First-principles data

crystal & space group & case & theory & remark & result & measured \\
\hline
Na$_2$H$_4$AlO$_4$Cl & P4/nmm & - & r2SCAN+D4 & - & theoretical widest band gap in the vicinity of the Fermi level 5.396 eV; theoretical electronic gap between occupied and empty levels 5.396 eV & - \\
AgHS & C2/m & Se$_\text{S}$ defect, 1 in every 16 substituted & DD-r2SCANH & - & theoretical widest band gap in the vicinity of the Fermi level 1.957 eV; theoretical electronic gap between occupied and empty levels 1.957 eV & - \\
cotunnite HfO$_2$ & Pnma & - & HSE06 & - & theoretical widest band gap in the vicinity of the Fermi level 4.978 eV; theoretical electronic gap between occupied and empty levels 4.978 eV & HfO2 (amorphous): band gap = 5.7 eV (electron energy loss spectroscopy) \\
Al6NP4As & Pm & - & DD-r2SCANH & - & theoretical widest band gap in the vicinity of the Fermi level 1.225 eV; theoretical electronic gap between occupied and empty levels 1.225 eV & - \\
Fr$_2$PdBr$_6$ & Fm-3m & Co$_\text{Pd}$ defect, 1 in every 4 substituted & HSE06+SOC & doubtful & theoretical widest band gap in the vicinity of the Fermi level 1.104 eV; maximum site-projected spin moment 1.559 μB & - \\
ordered Cd$_{0.25}$Zn$_{0.75}$Se & Cm & - & RS-DDH & - & theoretical widest band gap in the vicinity of the Fermi level 2.167 eV; theoretical electronic gap between occupied and empty levels 2.167 eV & Cd0.25Zn0.75Se (alloy, F-43m): band gap = 2.46 eV (film, 15 K, photoluminescence) \\
wurtzite MgSe & P63mc & - & SCAN & - & theoretical widest band gap in the vicinity of the Fermi level 3.282 eV; theoretical electronic gap between occupied and empty levels 3.282 eV & MgSe (zinc blende, F-43m): band gap = 4.05 eV (300 K) \\
Tl$_2$HgSnSe$_4$ & I-42m & Ag$_\text{Hg}$ defect, 1 in every 4 substituted & r²SCAN & - & theoretical widest band gap in the vicinity of the Fermi level 0.900 eV; theoretical electronic gap between occupied and empty levels 0.000 eV & undoped Tl2HgSnSe4 (I-42m): band gap = 1.26 eV \\